Calculations on Ga<sub>4</sub>NPAs<sub>2</sub> in No. 111 with r2SCAN yield a density of states within about 0.2 eV of the Fermi level of 0.052 states/eV per atom.

Calculations on I<sub>3</sub>F in No. 36 with PBEsol+D3(BJ) yield an electron effective mass of 0.26 electron masses.

Calculations on MgTlO<sub>6</sub>Br in No. 149 with MACE-MPA-0 (machine-learned potential) yield a volume of 12.2 Å³ per atom.

Calculations on InGa<sub>3</sub>PSb<sub>2</sub>As in No. 25 (ε_[001] = -1%, uniaxial) with r2SCAN (remark: without LO-TO splitting) yield a highest zone-center phonon of 310 cm⁻¹.

As measured, unstrained TiN (phase not stated) has a band gap of 0 eV (metallic, no gap). With HSE12, we obtain for TiN in Cmcm (on the lattice of MoN) a theoretical band gap of 0.00 eV.

With rMS-RPBEl, we obtain for BaNi<sub>2</sub>Cd in No. 166 a formation energy of 0.00 eV per atom.

Calculations on Cs<sub>2</sub>SrCaAs<sub>2</sub> in No. 115 with PBEsol (remark: doubtful) yield a static dielectric constant of 13.7.

Calculations on Mg<sub>4</sub>LaCd in No. 123 with HSE06 (remark: without LO-TO splitting) yield a highest zone-center phonon of 226 cm⁻¹.

With HSE06, we obtain for Nb<sub>2</sub>PdSi<sub>2</sub> in No. 71 (ε_[100] = +1.5%, uniaxial) (remark: without LO-TO splitting) a highest zone-center phonon of 491 cm⁻¹.

With r2SCAN+D3(BJ), we obtain for HgGaSSe in No. 160 a lowest optical phonon at the zone centre (negative if imaginary) of 10.71 cm⁻¹.

Calculations on Ga<sub>2</sub>AlBAs<sub>4</sub> in No. 156 (same cell size and shape as Ga<sub>2</sub>AlBP<sub>4</sub>) with r2SCAN yield a mean distance to the nearest neighbour of 2.230 Å and a mean distance from the As site to its first shell of neighbours of 2.273 Å.

Calculations on Y2CuAl in P4/mmm with HSE06 yield an elastic Debye temperature of 339.0 K.

With r2SCAN, we obtain for AuCuCoSn in P3m1 (at 5 GPa) a change in volume of -3.932 %.

With rev-vdW-DF2, we obtain for WNb4CN4 in P-6m2, no. 187 a density of states within about 0.2 eV of the Fermi level of 0.257 states/eV per atom.

With r2SCAN, we obtain for Mg<sub>3</sub>Ni<sub>2</sub>Cu in No. 65 (remark: doubtful) a density of states within about 0.2 eV of the Fermi level of 0.429 states/eV per atom.

With SevenNet-0 (machine-learned potential), we obtain for Ca2SnSe2S2 in Pbam a formation energy of -1.35 eV per atom.

With PBEsol, we obtain for K<sub>3</sub>H<sub>2</sub>F in No. 139 a volume of 20.5 Å³ per atom.

Calculations on YSbV<sub>2</sub>O<sub>8</sub> in No. 119 with r2SCAN (remark: without LO-TO splitting) yield a highest zone-center phonon of 896 cm⁻¹.

Calculations on Li<sub>2</sub>In<sub>2</sub>S<sub>3</sub>Se in No. 5 with HSE06 yield a density of 3.675 g/cm³, a mean distance to the nearest neighbour of 2.464 Å, a lattice constant a of 12.71 Å, a lattice constant b of 5.748 Å, a lattice constant c of 5.807 Å and a β of the conventional cell of 116.9 °.

With r2SCAN, we obtain for Be1 Mg3 S2 Se1 Te1 in Cm a lattice constant a of 14.75 Å, a lattice constant b of 4.085 Å, a lattice constant c of 7.044 Å, a density of 3.090 g/cm³, a mean distance to the nearest neighbour of 2.346 Å and a β of the conventional cell of 116.8 °.

With WC, we obtain for Be<sub>2</sub>SnGeAs<sub>4</sub> in No. 82 a hole mass (harmonic mean over directions) of 0.158 m_e.

Calculations on PF3 in Ama2 (at 0.5 GPa) with LDA yield a lowest optical phonon at the zone centre (negative if imaginary) of 48.57 cm⁻¹.

Calculations on Be<sub>4</sub>CdTe<sub>5</sub> in No. 119 (uniaxially strained by +1.6% along [001], zero transverse strain) with PET-OMat-S (machine-learned potential) yield a lowest optical phonon at the zone centre (negative if imaginary) of 42.53 cm⁻¹.

Calculations on Mn<sub>2</sub>P in No. 140 (shear strain of +2.4% between the [001] and [110] directions) with HSE06 (remark: without LO-TO splitting) yield a highest zone-center phonon of 519 cm⁻¹.

With HSE06, we obtain for Na<sub>2</sub>HOBr in No. 11 a theoretical band gap of 4.90 eV.

Calculations on HfTa<sub>2</sub>Mo in No. 123 with N12 (remark: without LO-TO splitting) yield a highest zone-center phonon of 218 cm⁻¹.

With optB86b-vdW, we obtain for GeBi<sub>4</sub>Te<sub>7</sub> in No. 164 (ε_[11-20] = -1.6%, uniaxial) an energy relative to the unstrained cell of 1.371 meV/atom and a uniaxial stress, positive in tension of -0.825 GPa.

Calculations on LiCaYF<sub>6</sub> in No. 143 with r2SCAN yield an electron effective mass of 1.01 electron masses.

Calculations on In5PAs4 in I-4m2 (+2.4% biaxial strain in the (001) plane, other dimensions held) with PBEsol yield an energy relative to the unstrained cell of 11.87 meV/atom and a mean in-plane stress, positive in tension of 2.727 GPa.

With PBEsol, we obtain for Mg<sub>5</sub>ScPd<sub>3</sub>Zn<sub>3</sub> in No. 44 a theoretical band gap of 0.00 eV.

In the lab, GeCu2O4 (I41/amd) shows an ordered moment of 0.89 μB (for Cu, roughly, at 2 K, by neutron diffraction, on a powder). Calculations on GeCu2O4 in Fddd (+1% biaxial strain in the (110) plane) with LDA yield a largest spin moment on one atom of 0.000 μB.

With MACE-MPA-0 (machine-learned potential), we obtain for alpha-TiCr<sub>2</sub> (remark: without LO-TO splitting) a highest zone-center phonon of 365 cm⁻¹.